DFT results

formula	symmetry	system	method	remark	result	expt.
ordered In0.5Ga0.5S	R3m	Hg at the In position (HgIn), on 1 of 7 sublattice sites	PBE+D3(BJ)	-	calculated largest spacing between adjacent energy levels near the Fermi level 0.651 eV; calculated E_LUMO − E_HOMO 0.000 eV	-
15R-SiC	R3m	N substituting for C (site 4 of 5), 1 in 20	DFT (PBE)	-	calculated largest spacing between adjacent energy levels near the Fermi level 1.462 eV; calculated E_LUMO − E_HOMO 0.000 eV	undoped SiC (15R, R3m): band gap 3.0 eV (indirect)
ordered Mg0.2Zn0.8Te	Cm	neutral Zn vacancy defect (VZn) (site 3 of 4), 30-site supercell	PBE+D3	doubtful	calculated largest spacing between adjacent energy levels near the Fermi level 1.321 eV	-
MgSnN2	R3m	-	HSEsol	-	calculated largest spacing between adjacent energy levels near the Fermi level 0.661 eV; calculated E_LUMO − E_HOMO 0.661 eV	MgSnN2 (alloy, Fm-3m): band gap 2.3 eV
Li5PCl2	P2/m	Na at the Li position (NaLi) (site 4 of 5), on 1 of 20 sublattice sites	DFT (PBE)	-	calculated largest spacing between adjacent energy levels near the Fermi level 1.666 eV; calculated E_LUMO − E_HOMO 1.666 eV	-
WSe2	-	Mo at the W position (MoW) in a sheet, on 1 of 12 sublattice sites	HSE06 hybrid DFT	-	calculated largest spacing between adjacent energy levels near the Fermi level 2.180 eV; calculated E_LUMO − E_HOMO 2.180 eV	-
spinel Sn3N4	Fd-3m	-	HSE06 hybrid DFT	-	calculated largest spacing between adjacent energy levels near the Fermi level 1.319 eV; calculated E_LUMO − E_HOMO 1.319 eV	band gap 1.55 eV (γ, spinel)
CuAu-I ordered InGaAs2	P-4m2	-	r2SCAN meta-GGA	-	calculated largest spacing between adjacent energy levels near the Fermi level 0.289 eV; calculated E_LUMO − E_HOMO 0.289 eV	Ga0.5In0.5As (alloy, F-43m): band gap 0.72 eV (polycrystal, 300 K, direct, n = 5e16 to 2.5e18 cm-3, photoconductivity)